DFT results

According to r2SCAN meta-GGA, WZr2HfCl12 (space group R-3m) (remark: doubtful: it includes the strain energy of another functional's geometry) has a ΔEf of -1.51 eV atom⁻¹. According to r2SCAN meta-GGA, CaZrSi2 (space group Amm2) (remark: doubtful: it includes the strain energy of another functional's geometry) has a ΔEf of -0.61 eV atom⁻¹. At the DFT (PBEsol) level, eskolaite (chromium sesquioxide) (+2% (10-10) biaxial strain, out-of-plane dimension fixed) shows a maximum spin magnetic moment on a single atom of 2.583 μB, a strain energy of 11.06 meV atom⁻¹ and a mean biaxial stress (tension positive) of 9.708 GPa. Measurements on unstrained Cr2O3 (R-3c) find an ordered moment of 2.48 μB (for Cr, by spherical neutron polarimetry). At the DFT (PBEsol) level, delafossite CuYO2 (space group R-3m) (remark: without LO-TO splitting) shows an ω_max(Γ) of 674 1/cm.